Simulation summary

NbWO5 (space group I4mm) by MACE-MPA-0 (machine-learned potential) => mean atomic volume 19.2 A^3/atom
Rb2TaNbO6 (space group Fm-3m) by PBEsol => mean atomic volume 13.1 A^3/atom
Ni2AuAg (space group Pmm2) by EAM (force field) => mean atomic volume 14.4 A^3/atom
GaAlB2N4 (space group Amm2), -1% uniaxial strain along [100] by vdW-DF-cx => mean atomic volume 8.3 A^3/atom
FeCo2 (space group P-3m1) by PET-OMat-S (machine-learned potential) => mean atomic volume 11.2 A^3/atom
Na4Cr3Mn3O12 (space group F222) by PBE+U => mean atomic volume 10.8 A^3/atom
TaSTe (space group P-6m2) by PBE+D3(BJ) => mean atomic volume 21.5 A^3/atom
PbTiNAs (space group P3m1) by LDA => mean atomic volume 18.4 A^3/atom
V2O5 (space group I4/mmm), at 1.5 GPa by SevenNet-l3i5 (machine-learned potential) => mean atomic volume 16.0 A^3/atom; vs experiment: V2O5 (Pmmn) at ambient pressure: volume = 12.80 Å³/atom (292 K, diffraction)
Al4P2AsSb (space group Pmm2), +1.5% uniaxial strain along [100] by PBE => mean atomic volume 23.8 A^3/atom
Ag3AuCu2Sn2 (space group Amm2) by LAK => mean atomic volume 19.0 A^3/atom
Sc3PO7 (space group R3m) by PBEsol => mean atomic volume 13.0 A^3/atom